{"formula": "Ga5Al2N7", "sg": "Imm2", "xc": "DFT-PBEsol", "ΔH_f [eV per atom]": -0.83}
{"formula": "SrCa2YSe4", "sg": "No. 10", "case": "neutral Sr_{Ca} (site 2 of 2), 32 atoms per supercell, pure elements as reference", "xc": "DFT-PBEsol", "E_form [eV]": 0.19}
{"formula": "SrV3O8(110) surface", "sg": "No. 12", "case": "9.3 Å thick layer", "xc": "HISS", "maximum local spin moment [μ_B]": 0.687}
{"formula": "Cu2SiSe3(010) surface", "sg": "No. 9", "case": "17.4 Å thick layer", "xc": "DFT-HSE06", "theoretical bandgap [eV]": 1.18}
{"formula": "La4Fe4Si3Ge5", "sg": "No. 8", "xc": "DFT-r2SCAN", "ρ [g/cm3]": 6.814, "mean nearest-neighbor separation [Å]": 2.500, "lattice parameter a [Å]": 8.847, "length of lattice vector b [Å]": 8.414, "cell parameter along the c axis [Å]": 8.372, "conventional unit cell angle β [deg]": 106.4}
{"formula": "HfTi2C2N(11-20) surface", "sg": "No. 156", "case": "9.3 Å thick layer", "xc": "DFT-HSE06", "electron work function [eV]": 3.40}
{"formula": "Al2Ga3NP4", "sg": "C2", "xc": "DFT-PBEsol", "remark": "doubtful", "effective mass of electrons [m₀]": 0.32}
{"formula": "edgarite (Nb3FeS6)", "case": "neutral H_{i}, 40-atom supercell", "xc": "PBEsol+DMFT", "long-time d-shell moment in the paramagnet (maximum over sites) [μ_B]": 2.729, "largest instantaneous d-shell moment m_inst [μ_B]": 2.905}
{"formula": "BaTlSb", "sg": "P63mc", "xc": "DFT-HSE06", "theoretical minimum direct band gap [eV]": 1.449}
{"formula": "YPt2In", "case": "(010)-oriented film, ≈9-Å-thick layer with the outermost In substituted by Cd, indices in the ordered crystal's lattice basis", "xc": "DFT-HSE06", "electron work function [eV]": 4.07}
{"formula": "thortveitite-type Co2As2O7", "xc": "DFT-r2SCAN", "volume [Å^3/atom]": 11.9, "experiment": "Co2As2O7 (P-1): volume = 11.81 Å³/atom (295 K, diffraction)"}
{"formula": "MnFe5Ni4", "sg": "No. 47", "xc": "PBEsol+DMFT", "long-time d-shell moment in the paramagnet (maximum over sites) [μ_B]": 2.032, "largest instantaneous d-shell moment m_inst [μ_B]": 2.470}
{"formula": "Li2CrF6", "sg": "No. 136", "xc": "HLE16", "theoretical E_LUMO − E_HOMO [eV]": 0.000}
{"formula": "YZrHCl(11-20) surface", "sg": "No. 160", "case": "3.5 Å thick layer", "xc": "optB88-vdW", "electron work function [eV]": 3.24}
{"formula": "CoNi", "sg": "No. 187", "xc": "DFT-PBEsol", "remark": "doubtful", "magnetocrystalline anisotropy energy (MAE, easy axis positive) [meV/atom]": 0.077, "MAE per unit volume (positive for easy-axis anisotropy) [MJ/m³]": 1.194, "experiment": "Co0.5Ni0.5 (alloy, Fm-3m): magnetic anisotropy constant = -0.0108 MJ/m³ (293 K, K1; composition in %)"}
{"formula": "TaSe2", "case": "S_{Se} in a sheet, 1/24 substitution", "xc": "DFT-HSE06", "electron work function [eV]": 5.68}